Computed values

Within DD-RSH-CAM+SOC, Ba3SrSn2O6 (space group P-3m1) is found to have a theoretical band gap of 3.35 eV. Within HSEsol, MgCu$_{2}$TiTe$_{4}$ (space group I$\bar{4}$) is found to have a theoretical band gap of 1.38 eV. Ta2MoSi2C5 (space group P3m1) (P3m1 order with 36% unlike pairs) was studied in HSE06 hybrid DFT, where its theoretical band gap equals 0.00 eV. NiPtCu$_{6}$ (space group P4/mmm) was studied in HSE06 hybrid DFT, where its theoretical band gap equals 0.00 eV. Experiment gives unstrained ScCuO2 (3-layer polytype, R-3m) an optical gap of 3.88 eV (powder, UV-vis absorption spectra). Within B1WC, delafossite ScCuO$_{2}$ (space group R$\bar{3}$m) (+3% biaxial strain in the (0001) plane) is found to have a theoretical band gap of 3.61 eV. CoAsO$_{4}$ (space group P2/m) was studied in r2SCAN+rVV10 (remark: doubtful: two programs disagree under rev-vdW-DF2), where its theoretical band gap equals 1.83 eV. CsCl3 (space group R-3m) was studied in DD-r2SCANH, where its theoretical band gap equals 6.57 eV. Within HISS+SOC, Cd$_{3}$Be$_{2}$Se$_{4}$Te (space group Imm2) is found to have a theoretical band gap of 1.87 eV. Pt5SSe8Te (space group P3m1) (-1% biaxial strain in the (0001) plane) was studied in MN12-SX (remark: doubtful), where its theoretical band gap equals 0.35 eV. Within DFT (PBEsol), CsErO$_{2}$ (space group R$\bar{3}$m) is found to have a theoretical band gap of 0.48 eV. LaCoAlGa (space group Cmc2$_{1}$) (on the lattice of YCoAlGa) was studied in HSE06 hybrid DFT, where its theoretical band gap equals 0.00 eV. Within HSE06 hybrid DFT, CoPtAgCu (space group Pmm2) is found to have a theoretical band gap of 0.00 eV. Experiment gives unstrained Mn2AlB2 (Cmmm) a band gap of 0 eV (metallic, no gap). Mn2AlB2 MAB phase (space group Cmmm) (-1.2% biaxial strain in the (001) plane) was studied in DFT (PBEsol), where its theoretical band gap equals 0.00 eV. Within GW (G0W0 from PBE), tripotassium hexafluoroaluminate (space group R$\bar{3}$) is found to have a theoretical band gap of 10.39 eV. Measurements on unstrained SrPbO3 (Pnma) find a band gap of 1.76 eV (optical). strontium metaplumbate (space group I4/mcm) (on the lattice of SrRuO3) was studied in HSE06 hybrid DFT, where its theoretical band gap equals 2.02 eV. K$_{2}$AuAgTe$_{2}$ (space group C2/m) was studied in HSE06 hybrid DFT, where its theoretical band gap equals 1.82 eV.